According to HSE06, the (11-20) surface of SrNiCuSi in P-6m2 (10.1 Å film) (remark: doubtful: it includes the strain energy of another functional's geometry) has a surface energy σ of 1.13 J/m^2.

At the HSE06 level, a neutral Sb interstitial (Sb_i) in rhombohedral Ga5InSb6 in R3 (24-atom cell) shows a calculated largest spacing between adjacent energy levels near the Fermi level of 0.231 eV and a calculated E_LUMO − E_HOMO of 0.000 eV.

At the r2SCAN level, monoclinic As2Rh2Sr (001) in P21/c (12.6 Å film) shows a surface energy σ of 0.88 J/m^2.

According to PET-OMat-S (machine-learned potential), orthorhombic CrMnO8Sb2 in Cmmm (remark: not the ground state; without LO-TO splitting) has a highest phonon wavenumber at q = 0 (without LO–TO splitting) of 714 1/cm.

At the PBEsol level, the (11-20) surface of CdHg3Se2Te2 in R3m (11.2 Å film) shows an E_vac − E_VBM of 5.09 eV.

At the r2SCAN level, Y substituting for Ba (9-fold site) in Ba3Hf2O7 in I4/mmm (1 in 6) (remark: doubtful) shows a substitutional energy of 1.12 eV.

According to DSH, Sc incorporated on the Li sublattice (ScLi) (site 1 of 2) in hexagonal lithium peroxide (1 in 16) has a calculated largest spacing between adjacent energy levels near the Fermi level of 5.112 eV, a calculated E_LUMO − E_HOMO of 5.112 eV, a total spin moment per cell of 2 Bohr magnetons and a highest spin magnetic moment among all atomic sites of 0.702 Bohr magnetons. Experiment gives undoped LiO (P63/mmc) an optical gap of 3.0 eV (powder, 295 K, UV/Vis diffuse reflectance).

According to HSE06, tetragonal platinum monoboride (100) in I4/mmm (5.7 Å film) (remark: doubtful: it includes the strain energy of another functional's geometry) has a surface energy σ of 2.09 J/m^2.

At the LDA level, tetragonal Au2BaSi (110) in I41/amd (5.6 Å film) shows an E_vac − E_F of 4.00 eV.

According to LDA, the (101) surface of TiVZn4 in P4/mmm (10.6 Å film) (remark: doubtful: it includes the strain energy of another functional's geometry) has a surface energy σ of 2.06 J/m^2.

According to r2SCAN+rVV10, Ni incorporated on the Cu sublattice (NiCu) (site 1 of 2) in orthorhombic AsCu3S4 in Pmn21 (1 in 12) has a substitutional energy of 0.34 eV.

At the PBEsol level, orthorhombic AlMoO4 in Cmmm shows a N(E) within ~0.4 eV of E_F of 0.253 states/eV per atom.